formula & symmetry & system & experiment & functional & result \\
\hline
cubic scandium dodecaboride(100) slab & - & - & - & DFT-PBEsol & E_surf 2.70 J m-2 \\
GaGe2Sb(112) slab & #122 & - & - & r²SCAN+rVV10 & E_surf 0.79 J m-2 \\
TiZr2C3 & #164 & single lithium impurity atom & - & DFT (r2SCAN) & solution energy of Li 1.18 eV; E_sol(Li) at the solubility limit 1.18 eV; Li impurity relaxation volume Ω_rel 8.0 Å^3 \\
CuZrGe2 & #129 & - & - & DFT (r2SCAN) & ρ 7.55 g/cc; signed distance to the hull of all other phases (positive above) -15 meV per atom; atomization energy per atom 4.84 eV atom⁻¹; DOS at the Fermi level 0.40 per eV per atom \\
Zn(NO3)2·2H2O(100) slab & #14 & - & - & r²SCAN+rVV10 & electron affinity Eea calculated with a semilocal XC functional 4.05 eV; semilocal ionization energy 7.93 eV \\
GaCuTeS & #24 & - & - & r²SCAN+rVV10 & ρ 5.42 g/cc; signed distance to the hull of all other phases (positive above) 64 meV per atom; atomization energy per atom 3.64 eV atom⁻¹ \\
GdTiO3 & Pnma & - & saturation moment per atom 1.2 μB (single crystal, magnetometry) & hybrid DFT (HSE06) & magnetization M 1.20 μ_B/atom \\
V3Ta2Si(11-23) slab & #194 & - & - & DFT-PBEsol & E_surf 3.02 J m-2 \\
Al2Ca3As4 & #15 & - & - & hybrid DFT (HSE06) & calculated Eg (direct) 1.73 eV; calculated electronic band gap Eg with SOC included 1.70 eV \\
sodium aluminum molybdate & #15 & - & - & r²SCAN+rVV10 & magnetization M 0.00 μ_B/atom \\
TaSc5N6 & #12 & - & - & DFT-PBEsol & bulk modulus B 237 GPa \\
RhHfSi & #62 & single copper impurity atom & - & DFT (r2SCAN) & Rh-site substitutional solution enthalpy of Cu -0.22 eV; ΔH_sol(Cu on Rh site) at saturation 0.00 eV; volume change per Cu atom substituting for Rh -1.5 Å^3; Cu_Rh–vacancy binding energy 0.00 eV \\
PbSe2 & I4/mcm & - & - & r²SCAN+rVV10 & calculated band gap 0.00 eV \\
Al12Mn & #204 & - & - & DFT (r2SCAN) & bulk modulus B 82 GPa \\
Sn3Te2Se & P-3m1 & - & - & r²SCAN+rVV10 & magnetization M 0.00 μ_B/atom \\
Mn5SiB2 & #140 & - & - & r²SCAN+rVV10 & shear modulus 139 GPa; modulus of elasticity 330 GPa \\